First-principles data

Compound, Space group, System, Method, Remark, V/N [Å3/atom], experiment
trigonal ordered Cd0.8Hg0.2S, "P3m1, No. 156", "P3m1 ordered phase, 10% dissimilar pairs", Stillinger-Weber (force field), -, 24.9, -
cubic NiMn2Se4, "Fd-3m, No. 227", -1.5% uniaxial deformation along [001], SevenNet-0 (machine-learned potential), -, 17.9, -
LaTeCl, P63mc, -, PET-MAD-S 1.6+D3(BJ) (machine-learned potential), -, 33.3, -
rhombohedral InAlO3, "R32, No. 155", -, MACE-MPA-0+D3(BJ) (machine-learned potential), -, 10.7, -
ScNbNi2, Pm, +2.4% uniaxial strain along [100], DFT-PBEsol, -, 14.9, -
orthorhombic Fe3Co2Ni7, "Pmm2, No. 25", ε_biax = +1.2% in the (001) plane, DFT-PBEsol, -, 10.7, -
cubic Sr6N2BiP, "Fm-3m, No. 225", -, PET-OMAD-S (machine-learned potential), -, 26.3, -
orthorhombic CaZnH4, "Cmmm, No. 65", -, SevenNet-l3i5 (machine-learned potential), doubtful: it relaxed to a cell whose proportions differ from the given one's by over 8%, 11.3, -
4H-germanium, -, ε_biax = +2.4% in the (0001) plane, DFT-PBE, -, 24.9, "unstrained Ge (Fd-3m): volume 22.64 Å³/atom (298 K, diffraction)"
orthorhombic LiH2OCl, "Cmcm, No. 63", ε_biax = -0.75% in the (100) plane, PET-OMat-S (machine-learned potential), -, 11.2, unstrained LiH2OCl (Cmcm): volume 11.10 Å³/atom (diffraction)
orthorhombic HfTi2SnO8, "Imm2, No. 44", -, WC, -, 11.4, -
cubic GdLaNi4, "F-43m, No. 216", -, DFT-PBEsol, -, 15.3, -
orthorhombic BaSrZr2O6, "Amm2, No. 38", -1.2% uniaxial deformation along [001], DFT-PBEsol, -, 14.3, -
monoclinic GeTi3O8, "C2, No. 5", -, DFT-PBEsol, -, 23.4, -
TaNbAsP, Imm2, +2% uniaxial strain along [100], DFT-PBE, -, 16.9, -
orthorhombic La3NiSnO8, "Cmcm, No. 63", -, PBE+U, -, 15.2, -
iridium, -, -, DFT-PBEsol, -, 14.0, volume 14.15 Å³/atom (diffraction)
CdZnSSe, P3m1, -0.75% biaxial strain in the (0001) plane, Stillinger-Weber (force field), -, 23.5, -
Cd4S3Se, R-3m, at 1.5 GPa, DFT-PBE, -, 21.1, -
tetragonal Ba2ZrPbO6, "P4/mmm, No. 123", -, WC, -, 15.3, -
tetragonal Ba2RuNbO6, "P4/mmm, No. 123", ε_biax = +2% in the (001) plane, DFT-PBE, -, 14.0, -
orthorhombic strontium zirconate, "Imma, No. 74", -, MACE-MPA-0 (machine-learned potential), -, 14.4, SrZrO3 (Pnma): volume 13.79 Å³/atom (diffraction)
orthorhombic Ga4PAs2Sb, "Amm2, No. 38", -, SevenNet-l3i5+D3(BJ) (machine-learned potential), -, 23.4, -
Ru6Rh7Co, P3m1, +2% biaxial strain in the (0001) plane, MACE-MPA-0 (machine-learned potential), -, 14.1, -